First-principles data

When lillianite Pb3Bi2S6 is calculated with B3LYP (remark: it relaxed far from the starting structure), the volume is 28.1 Å³/atom. As measured, Pb3Bi2S6 (Cmcm) has a volume of 25.89 Å³/atom (diffraction).

When brucite (MDH) is calculated with revTPSS, the volume is 8.1 Å³/atom. Experimentally, Mg(OH)2 (P-3m1) has a volume of 8.15 Å³/atom (diffraction).

We ran r²SCAN on Tl2TeBr6 (P4/mnc) and found that its volume is 33.9 Å³/atom. When Tl2TeBr6 (P4/mnc) is measured, the volume is 33.10 Å³/atom (diffraction).

We ran HSE06 on monoclinic germanium monophosphide (remark: it relaxed far from the starting structure) and found that its volume is 24.5 Å³/atom. Experimentally, it has a volume of 20.75 Å³/atom (90 K, diffraction).

We ran B3LYP on delta-molybdenum mononitride (P63mc) and found that its volume is 10.2 Å³/atom. Experimentally, it has a volume of 10.01 Å³/atom (diffraction).

When Hg3AsS4Br (P63mc) is calculated with vdW-DF-cx, the volume is 24.6 Å³/atom.

When GdPt (Pnma) is calculated with r2SCAN+D3, the volume is 22.2 Å³/atom. In the lab, it shows a volume of 22.25 Å³/atom (diffraction).

We ran r2SCAN+D4 on PbVO3Cl (Pnma) and found that its volume is 15.9 Å³/atom.

When Ca10Ge16B6O51 (Pba2) is calculated with BLYP, the volume is 12.1 Å³/atom.

We ran vdW-DF2 on Rb2In2(Te4O10)(TeO3)2 (P-1) and found that its volume is 18.8 Å³/atom. In the lab, Rb2In2(Te4O10)(TeO3)2 (P-1) shows a volume of 17.27 Å³/atom (298 K, diffraction).

We ran PBE on Heusler alloy Ru2TiGe and found that its volume is 14.1 Å³/atom.

When IrSn2 (Fm-3m) is calculated with RPBE, the volume is 22.6 Å³/atom. When it is measured, the volume is 21.22 Å³/atom (diffraction).

When Ba3Ho2P4S16 (Pbcn) is calculated with BLYP, the volume is 27.8 Å³/atom. In experiments on it, the volume is 24.58 Å³/atom (293 K, diffraction).

We ran HSE06 on In(OH)3 (indium trihydroxide) (R-3) and found that its volume is 9.1 Å³/atom.

We ran PBE on EuIrGe3 (I4mm) and found that its volume is 20.1 Å³/atom.

We ran r2SCAN0 on LaCuOS (P4/nmm) and found that its volume is 16.9 Å³/atom. Experimentally, it has a volume of 17.00 Å³/atom (diffraction).

When Ba2BiFeS5 (Pnma) is calculated with HSE06+D3, the volume is 25.3 Å³/atom. When it is measured, the volume is 26.52 Å³/atom (293 K, diffraction).

We ran PET-OMat (a learned potential that was trained on PBE), at its own relaxed structure and not DFT's on Lu5Ge3 (P63/mcm) and found that its volume is 23.2 Å³/atom.

We ran rev-vdW-DF2 on CaMg2Bi2 (P-3m1) and found that its volume is 29.9 Å³/atom. In experiments on CaMg2Bi2 (P-3m1), the volume is 29.57 Å³/atom (173 K, diffraction).

When Zn2Mo3O8 (P63mc) is calculated with r2SCANh, the volume is 10.9 Å³/atom. In the lab, it shows a volume of 11.00 Å³/atom (18 K, diffraction).

When Ba6SbB3S12 (P21/c) is calculated with PBE, the volume is 26.4 Å³/atom. When Ba6SbB3S12 (P21/c) is measured, the volume is 25.59 Å³/atom (293 K, diffraction).

When tetragonal pentamolybdenum trisilicide (I4/mcm) is calculated with BLYP, the volume is 15.0 Å³/atom. When Mo5Si3 (I4/mcm) is measured, the volume is 14.17 Å³/atom (diffraction).

When BiVO2(SeO3)2 (P21/c) is calculated with rev-vdW-DF2, the volume is 13.8 Å³/atom. As measured, it has a volume of 13.71 Å³/atom (293 K, diffraction).

When Tl2Te (thallous telluride) (C2/c) is calculated with vdW-DF2 (remark: it relaxed far from the starting structure), the volume is 40.8 Å³/atom. Experiment gives Tl2Te (C2/c) a volume of 32.68 Å³/atom (293 K, diffraction).

We ran LAK on pyrite-type NiSe2 (Pa-3) and found that its volume is 19.9 Å³/atom. When NiSe2 (Pa-3) is measured, the volume is 17.67 Å³/atom (diffraction).

When chalcopyrite cadmium tin diarsenide is calculated with PBE+D3, the volume is 28.2 Å³/atom.

When PbFCl-type barium fluoride chloride is calculated with RPBE, the volume is 25.5 Å³/atom. Experiment gives BaClF (P4/nmm) a volume of 23.56 Å³/atom (diffraction).

We ran HSE06+D3 on cubic Laves phase GdIr2 and found that its volume is 17.2 Å³/atom. As measured, GdIr2 (Fd-3m) has a volume of 17.93 Å³/atom (diffraction).

We ran r2SCAN+rVV10 on MnPSe3 (R-3) and found that its volume is 23.4 Å³/atom.

When La3LuSe6 (Pnnm) is calculated with revPBE+D3, the volume is 26.1 Å³/atom. Measurements on it find a volume of 26.68 Å³/atom (193 K, diffraction).

We ran rVV10 on Yb (ytterbium) (Fm-3m) and found that its volume is 33.3 Å³/atom. In the lab, Yb (P63/mmc) shows a volume of 41.63 Å³/atom (diffraction).

When half-Heusler YNiSb is calculated with PBE, the volume is 21.5 Å³/atom. In the lab, it shows a volume of 20.96 Å³/atom (diffraction).